Computed values

layered hexagonal aluminum nitride by B3LYP → calculated band gap 5.20 eV [experimental value: AlN (P63mc): band gap = 6.1 eV]
K2As2SnS6 [P-3] by LDA → calculated band gap 1.10 eV [experimental value: band gap = 1.89 eV (powder, diffuse reflectance)]
HfTiN₂ [P4/mmm] by rSCAN → calculated band gap 0.00 eV
Al₃GaO₆ [R3], ε_biax = +2% in the (0001) plane, all other strains zero by HSE06@PBE → calculated band gap 6.09 eV [experimental value: Al3GaO6 (alloy, R-3c): band gap = 7.88 eV (film, XPS energy-loss onset)]
HfZrCl₈ [P2] by r²SCAN → calculated band gap 3.99 eV
RuPdGe [P4/nmm], +3% biaxial strain in the (001) plane, other dimensions held by AM05 → calculated band gap 0.00 eV
TiCoAg2Al2 [Amm2] by PBE → calculated band gap 0.00 eV
HfWO5 [Pm], +1.2% uniaxial strain along [001] by PBE → calculated band gap 0.71 eV
Lu₂ScAlO₆ [I4/m], under 6 GPa by r²SCAN → calculated band gap 4.12 eV
Sr₂BiH [P4/mmm] by r²SCAN → calculated band gap 0.16 eV
AlB3N4 [Imm2], at 6 GPa by PBE → calculated band gap 1.65 eV
HfTiO4 [C2/m] by PBE → calculated band gap 2.77 eV [experimental value: HfTiO4 (orthorhombic, Pbcn): optical gap = 3.42 eV (nanostructure, nanocrystalline sputtered film, allowed indirect transition, optical transmission)]
cubic double perovskite Ba₂CaOsO₆ by HSEsol → calculated band gap 0.00 eV
Sn₅Ge₂Si₃ [R3m], uniaxial strain ε = +1.5% along [0001] by PBE → calculated band gap 0.00 eV
cubic zirconia [Fm-3m], under 3 GPa by GW (G0W0@PBE) → calculated band gap 4.70 eV [experimental value: ZrO2 (cubic fluorite, Fm-3m) at ambient pressure: band gap = 5.8 eV (indirect)]
AlBAs₂ [R3m], uniaxial strain ε = +1.2% along [1-100] by HSE06@PBE → calculated band gap 1.09 eV
PdPt₃Te₄ [Cm], +2% biaxial strain parallel to (010) by LDA → calculated band gap 0.00 eV
NbTa₂ [P-3m1] by revPBE → calculated band gap 0.00 eV
TlLi₃H₈N₄ [I-4] by LDA → calculated band gap 1.57 eV
cubic lead titanate, under 2.5 GPa by PBE (remark: doubtful: the step to a band edge, which was taken from another method's bands, may not hold here) → calculated band gap 1.59 eV
Sn₂CSi₅ [Cmm2], uniaxial strain ε = -0.75% along [010] by PBE0 (remark: doubtful: the k-points may have missed a band edge, or a crossing of bands) → calculated band gap 0.41 eV
ThHf₂O₆ [C2/m] by HSE06 → calculated band gap 6.74 eV
atokite (Pd₃Sn), uniaxial strain ε = +1% along [111] by HSE06 → calculated band gap 0.00 eV
HZO [Pmmn], +1.6% biaxial strain parallel to (001) by HSE06@PBE → calculated band gap 5.93 eV